* tetragonal Fe3Ga2Ir3 in P4/mmm: DFT (r2SCAN) volume 13.2 Å³/atom
* rhombohedral La2Ni14Si3 in R32: DFT (r2SCAN) volume 12.8 Å³/atom
* Y4Fe3PdO12 in P21/c: DFT (r2SCAN) volume 11.4 Å³/atom
* hexagonal MnNiS2 in P6_3mc: DFT (r2SCAN) volume 15.4 Å³/atom
* CuVF6 in P-1: DFT (r2SCAN) volume 12.1 Å³/atom
* γ-manganese(III) oxyhydroxide: DFT (PBE) volume 8.7 Å³/atom; vs measured: volume 8.45 Å³/atom (diffraction)
* ThBC in Cmcm, no spin: DFT (r2SCAN) volume 14.7 Å³/atom
* CuReO4 in P63: DFT (r2SCAN) volume 24.1 Å³/atom